Simulation summary

revPBE predicts that monoclinic ordered Sn0.25Ge0.375Si0.375 (space group Cm) (remark: doubtful: it includes the strain energy of another functional's geometry) has a formation energy of 0.1 eV/atom.
r²SCAN+SOC predicts that an ultrathin sheet of TaTi2Se6 has a density of states within about 0.4 eV of the Fermi level of 0.451 states/eV per atom.
PBEsol gives the (0 0 1) face of monoclinic CoCrSi2 (space group P21) (4.5 Å slab) a surface energy of 2.5 J/m2.
LDA predicts that the (1 1 1) face of cubic Mg2Ge (7.4 Å slab) (remark: doubtful: it includes the strain energy of another functional's geometry) has a surface energy of 0.7 J/m2.
HSE06@PBE predicts that NaInSe2 (space group R-3m) has a computed smallest direct gap of 2.070 eV.
SevenNet-l3i5 (machine-learned potential) gives monoclinic SnGeSi4O12 (space group C2) a shear modulus (Hill average) of 28.40 GPa, a Young's modulus (Hill average) of 66.32 GPa, a highest zone-centre vibration of the computed cell of 1081 cm⁻¹, an energy of mixing from GeSi2O6 and SnSi2O6 in the C2 structure of 4.404 meV/atom, a Poisson's ratio (Hill average) of 0.168 and a longitudinal speed of sound in a polycrystal of 4.697 km/s.
HSE06@PBE gives the (001) surface of CsSbO2 (space group C2/c) (9.4 Å film) a computed band gap of 3.5 eV.
In the lab, the (110) surface of Ta (Im-3m) shows a work function of 4.8 eV (single crystal, (110) face, linear temperature fit extrapolated to 0 K, thermionic emission). PBE gives the (110) surface of Ta (space group Im-3m) (11.6 Å film) a work function of 4.3 eV.
LDA predicts that the (1 0 0) face of orthorhombic TiSiO4 (space group Cmmm) (15.6 Å slab) has an electron affinity of 7.0 eV.
HSE06 predicts that ZnCuF4 (space group I4/mcm) has a net magnetic moment of 0.2 μB/atom.
PBE gives the (110) surface of Sr2SnBiP2 (space group P4mm) (6.3 Å film) a work function of 3.8 eV.
LDA gives CrWCN (space group Pmm2) a density of states within about 0.4 eV of the Fermi level of 0.386 states/eV per atom.
r2SCAN gives an Ir-for-Ru substitution (IrRu) in tetragonal LaRu2Cd2B (space group P4/mmm) (substitution level 1/8) a density of states within about 0.4 eV of the Fermi level of 0.579 states/eV per atom.
PBEsol predicts that Sc2InN3 (space group C2/m) has a volume of 12 Å³/atom.
In the lab, Ag (Fm-3m) shows a mean surface energy of 1.14 J/m² (crystal-vapour). PBE predicts that the (1 1 0) face of Ag (8.8 Å slab) has a surface energy of 0.9 J/m2.
PET-MAD-S 1.6 (machine-learned potential) gives the (11-20) face of rhombohedral Ga2Al2C3 (space group R-3m) (6.7 Å slab) a surface energy of 1.8 J/m2.
PBEsol gives the (0 1 0) face of orthorhombic VGeO4 (space group Cmmm) (9.7 Å slab) a work function of 5.3 eV.
PBEsol predicts that hexagonal SnO2 (space group P6422) (remark: doubtful) has a hole mass (harmonic mean over directions) of 5.824 m_e.
Experiment gives Zn0.5Cd0.5S0.5Se0.5 (wurtzite, P63mc) a band gap of 2.45 eV (film, 300 K, optical transmission). PBEsol0 predicts that monoclinic ordered Zn0.5Cd0.5S0.5Se0.5 (space group Pm) has a computed band gap of 2.2 eV.
PBEsol predicts that Ag4SeTe (space group Pc) has a lowest optical phonon at the zone centre (negative if imaginary) of 33.27 cm⁻¹.
PBEsol predicts that the (0 1 0) face of orthorhombic PtPdGe2 (space group Pmc21) (18.5 Å slab) has a mean distance to the nearest neighbour of 2.470 Å, a distance between the film's outermost nuclei of 17.12 Å and a shortest distance between two atoms of 2.431 Å.
PBEsol gives the (0 1 0) face of monoclinic ZnSiS3 (space group Cc) (11.1 Å slab) an ionization energy of 6.0 eV.
LDA predicts that a neutral Zn antisite on the Sn site (ZnSn) (site 2 of 2) in rhombohedral ordered Mg0.5Zn0.5SnO3 (space group R3) (calculated in a cell of 40 atoms) has a mean outward shift of the defect site's first shell of neighbours of -0.013 Å and a largest shift of a host atom of 0.133 Å.
r2SCAN predicts that a neutral missing In atom (VIn) in calcite-type InBO3 (calculated in a cell of 40 atoms) has a mean outward shift of the defect site's first shell of neighbours of 0.114 Å and a largest shift of a host atom of 0.125 Å.
revPBE predicts that hexagonal MoP (space group P-6m2) has a density of states within about 0.2 eV of the Fermi level of 0.371 states/eV per atom and a mean Fermi velocity of 6.455 10⁵ m/s.
PBE gives a neutral Sn vacancy in a sheet of ZrSnTe4 (36-atom cell) (remark: doubtful) a work function of 5.1 eV.
PBEsol gives CrSeTe (space group P3m1) a net magnetic moment of 0.8 μB/atom.
LDA gives the (1 1 0) face of CsCl-type CoAl (6.0 Å slab) a surface energy of 2.6 J/m2.
GLLB-SC predicts that the (0 0 1) face of orthorhombic BaCO3 (space group Pnma) (4.4 Å slab) has a computed band gap of 8.3 eV.
optB88-vdW gives an In-for-Cd substitution (InCd) in trigonal ordered Cd0.5Zn0.5O (space group P3m1) (substitution level 1/9) a substitution energy of -0.9 eV.
PBEsol gives the (11-20) face of rhombohedral CdNiSe2 (space group R3m) (4.1 Å slab) a computed band gap of 0.0 eV.
LDA gives the (0001) face of lonsdaleite (C) (space group P63/mmc) (hydrogen-terminated film, 12.5 Å thick) (remark: doubtful: it includes the strain energy of another functional's geometry) a surface energy relative to the bulk and H2 molecules of -1.125 J/m².